DFT results

r²SCAN run on InScO3 (R-3c) (remark: without LO-TO splitting) finished: maximum zone-center phonon frequency (no LO-TO splitting) = 652 cm^-1
SevenNet-l3i5+D3(BJ) (machine-learned potential) run on MgSn₅O₆ (Cm) (remark: without LO-TO splitting) finished: maximum zone-center phonon frequency (no LO-TO splitting) = 518 cm^-1
PBE run on W₃Ag (P2/m) (remark: without LO-TO splitting) finished: maximum zone-center phonon frequency (no LO-TO splitting) = 201 cm^-1
LDA run on monoclinic indium monoselenide (remark: without LO-TO splitting) finished: maximum zone-center phonon frequency (no LO-TO splitting) = 219 cm^-1 [measured: InSe (gamma (layered), R3m): highest zone-centre phonon = 227 cm⁻¹ (Raman)]
LDA run on InAlN₂ (P6̄m2) (remark: without LO-TO splitting) finished: maximum zone-center phonon frequency (no LO-TO splitting) = 687 cm^-1
PBE run on zinc-blende indium phosphide (F4̄3m) (remark: without LO-TO splitting) finished: maximum zone-center phonon frequency (no LO-TO splitting) = 284 cm^-1 [measured: highest zone-centre phonon = 304 cm⁻¹ (at room temperature, by Raman scattering, on a single crystal)]
PBE run on TaAs (I41md), -2.25% biaxial strain in the (001) plane, other dimensions held (remark: without LO-TO splitting) finished: maximum zone-center phonon frequency (no LO-TO splitting) = 272 cm^-1 [measured: unstrained TaAs (non-centrosymmetric body-centred tetragonal, I41md): highest zone-centre phonon = 260.9 cm⁻¹ (single crystal, 300 K, polarized Raman scattering)]
PET-OMat-S (machine-learned potential) run on RuPb₂TaO₆ (Fm3̄m) (remark: without LO-TO splitting) finished: maximum zone-center phonon frequency (no LO-TO splitting) = 767 cm^-1
PBE run on LiFeN (P6₃mc) (remark: without LO-TO splitting) finished: maximum zone-center phonon frequency (no LO-TO splitting) = 717 cm^-1
PBE run on LaLiTi2O6 (P4/mmm) (remark: without LO-TO splitting) finished: maximum zone-center phonon frequency (no LO-TO splitting) = 771 cm^-1
r2SCAN+D3(BJ) run on WSeTe (P-6m2) (remark: without LO-TO splitting) finished: maximum zone-center phonon frequency (no LO-TO splitting) = 298 cm^-1
r²SCAN run on Cd₂AgIn (F4̄3m) (remark: without LO-TO splitting) finished: maximum zone-center phonon frequency (no LO-TO splitting) = 102 cm^-1
PET-OMat-S (machine-learned potential) run on HfTiO₄ (hafnium titanate) (Pc), -2.4% biaxial strain in the (001) plane (remark: without LO-TO splitting) finished: maximum zone-center phonon frequency (no LO-TO splitting) = 786 cm^-1
LDA run on rock-salt zinc oxide, +1% biaxial strain in the (001) plane (remark: without LO-TO splitting) finished: maximum zone-center phonon frequency (no LO-TO splitting) = 289 cm^-1 [measured: unstrained ZnO (P63mc): highest zone-centre phonon = 551.7 cm⁻¹ (single crystal, 10 K, inelastic neutron scattering)]
PBEsol run on SrLaGaO₄ (strontium lanthanum gallate) (I4mm), on the lattice of SrLaAlO4 (remark: without LO-TO splitting) finished: maximum zone-center phonon frequency (no LO-TO splitting) = 730 cm^-1 [measured: unstrained SrLaGaO4 (alloy, I4/mmm): highest zone-centre phonon = 663.2 cm⁻¹ (300 K, infrared reflectance fit)]
PBEsol run on Hf2SnGeO8 (Immm), +2.4% uniaxial strain along [100] (remark: without LO-TO splitting) finished: maximum zone-center phonon frequency (no LO-TO splitting) = 779 cm^-1
rev-vdW-DF2 run on CdO (cadmium oxide) (P4/nmm) (remark: without LO-TO splitting) finished: maximum zone-center phonon frequency (no LO-TO splitting) = 445 cm^-1 [measured: CdO (rocksalt, Fm-3m): highest zone-centre phonon = 262 cm⁻¹ (infrared measurements)]
PBEsol run on rock-salt CaO (Fm-3m) (remark: without LO-TO splitting) finished: maximum zone-center phonon frequency (no LO-TO splitting) = 273 cm^-1 [measured: highest zone-centre phonon = 295 cm⁻¹ (infrared dielectric response)]
SevenNet-0 (machine-learned potential) run on Ge (germanium) (Ia3̄) (remark: without LO-TO splitting) finished: maximum zone-center phonon frequency (no LO-TO splitting) = 183 cm^-1 [measured: Ge (diamond, Fd-3m): highest zone-centre phonon = 300.6 cm⁻¹ (Raman)]
PET-OMat-S (machine-learned potential) run on Pd₂GeSi (Pmma) (remark: without LO-TO splitting) finished: maximum zone-center phonon frequency (no LO-TO splitting) = 286 cm^-1
PET-OMAD-S+D3(BJ) (machine-learned potential) run on InGaS2, sheet, on the lattice of InGaSe2 (remark: without LO-TO splitting) finished: maximum zone-center phonon frequency (no LO-TO splitting) = 300 cm^-1
PBEsol run on rock-salt indium nitride (Fm3̄m) (remark: without LO-TO splitting) finished: maximum zone-center phonon frequency (no LO-TO splitting) = 277 cm^-1 [measured: InN (F-43m): highest zone-centre phonon = 457 cm⁻¹ (film, Raman scattering)]
PBEsol run on SrAg₂Si₂ (I4/mmm), +3% biaxial strain in the (001) plane, other dimensions held (remark: without LO-TO splitting) finished: maximum zone-center phonon frequency (no LO-TO splitting) = 363 cm^-1
PBE+D3(BJ)-ATM run on low cristobalite (silica) (remark: without LO-TO splitting) finished: maximum zone-center phonon frequency (no LO-TO splitting) = 1146 cm^-1 [measured: highest zone-centre phonon = 1196 cm⁻¹ (powder, infrared spectroscopy)]